{"formula": "Nb3MnRu4", "sg": "Pmmm, No. 47", "xc": "r2SCAN", "11 component of the elastic stiffness tensor in Voigt notation [GPa]": 324, "12 component of the elastic stiffness tensor in Voigt notation [GPa]": 192, "13 component of the elastic stiffness tensor in Voigt notation [GPa]": 194, "22 component of the elastic stiffness tensor in Voigt notation [GPa]": 326, "23 component of the elastic stiffness tensor in Voigt notation [GPa]": 159, "33 component of the elastic stiffness tensor in Voigt notation [GPa]": 350}
{"formula": "Hg3HfTe2F6", "sg": "P-3m1, No. 164", "xc": "r2SCAN+rVV10", "energy above the convex hull [meV/atom]": 30, "atomization energy per atom [eV/atom]": 3.80, "crystal density [g/cm³]": 7.47, "ΔE_f with SOC [eV/atom]": -2.195}
{"formula": "Cu5Au4Zn", "sg": "C2/m, No. 12", "xc": "r2SCAN", "electric field gradient (EFG) V_zz at zinc nuclei [×10²¹ V/m²]": 1.77, "asymmetry parameter of the electric field gradient at Zn": 0.74, "Zn quadrupolar coupling constant C_Q (absolute value) [MHz]": 5.21, "highest-frequency Zn NQR line [MHz]": 1.44}
{"formula": "K2PuCl6", "sg": "C2/m, No. 12", "xc": "r2SCAN+U", "E_form [eV/atom]": -2.17}
{"formula": "Cr2As", "sg": "P4/nmm, No. 129", "xc": "r2SCAN", "elastic shear modulus [GPa]": 47.0, "Young's modulus of elasticity [GPa]": 119, "Poisson's ratio σ": 0.26, "crystal density [g/cm³]": 6.36, "B [GPa]": 82.4, "universal anisotropy index A^U": 0.11, "observed": "density 7.04 g/cm³ (tetragonal, 298 K)"}
{"formula": "LaScO3", "sg": "P63/mmc", "xc": "HSE06", "calculated direct band gap [eV]": 5.01, "bandgap calculated with spin–orbit coupling (SOC) [eV]": 4.90, "observed": "LaScO3 (Pnma): band gap 6.0 eV (onset of optical conductivity)"}
{"formula": "Ca3ZnIn", "sg": "Cmcm", "xc": "r2SCAN", "real dielectric function ε_1(633 nm)": -9.0, "ε″(633 nm)": 6.8}
{"formula": "CaMnOSe", "sg": "Pca21, No. 29", "xc": "r2SCAN", "magnetic moment [μ_B/atom]": 0.00}
{"formula": "stranskiite (CuZn2(AsO4)2)", "xc": "r2SCAN", "45 component of the elastic stiffness tensor in Voigt notation [GPa]": -7.6, "46 component of the elastic stiffness tensor in Voigt notation [GPa]": 5.4, "56 component of the elastic stiffness tensor in Voigt notation [GPa]": -6.8}
{"formula": "Rh3Pt", "sg": "C2/m, No. 12", "xc": "r2SCAN", "imaginary dielectric function ε_2 (interband only) at 3 eV": 15, "imaginary dielectric function ε_2 (interband only) at 5 eV": 3.9}
{"formula": "Sr2MgAu3As4", "sg": "P-4m2, No. 115", "xc": "r2SCAN", "product of resistivity and electron mean free path along the least favourable axis [×10⁻¹⁶ Ω m²]": 170}
{"formula": "LaPt2Si2", "sg": "P4/nmm", "xc": "r2SCAN", "color coordinate L*": 72, "a* value": 4, "CIELAB b* (+ yellow, − blue)": 4, "chroma C*": 6}